First-principles data

With DFT-PBEsol, we obtain for L10 PtZn (remark: without LO-TO splitting) a top optical phonon of 206 cm-1.
Calculations on Al3P2As (P3m1) with DFT-PBEsol (remark: without LO-TO splitting) yield a top optical phonon of 434 cm-1.
In the lab, GeO2 (rutile, P42/mnm) at ambient pressure shows a highest zone-centre phonon of 870 cm⁻¹ (B2g Raman). Calculations on rutile GeO2 (P42/mnm) (at 4 GPa) with DFT-PBEsol (remark: without LO-TO splitting) yield a top optical phonon of 839 cm-1.
Calculations on α-titanium (at 10 GPa) with DFT-PBEsol (remark: without LO-TO splitting) yield a top optical phonon of 241 cm-1.
Calculations on Al2 P1 Sb1 (#156) with DFT-PBEsol (remark: without LO-TO splitting) yield a top optical phonon of 412 cm-1.
In experiments on InN (F-43m), the highest zone-centre phonon is 457 cm⁻¹ (film, Raman scattering). Calculations on wurtzite indium nitride with PET-OMAD-S (machine-learned potential) (remark: without LO-TO splitting) yield a top optical phonon of 554 cm-1.
Calculations on Li1 Mg1 (#187) (in the LiPt lattice) with DFT-PBE (remark: without LO-TO splitting) yield a top optical phonon of 545 cm-1.
Calculations on Pd1 Se3 Sr2 (#71) with DFT-PBEsol (remark: without LO-TO splitting) yield a top optical phonon of 269 cm-1.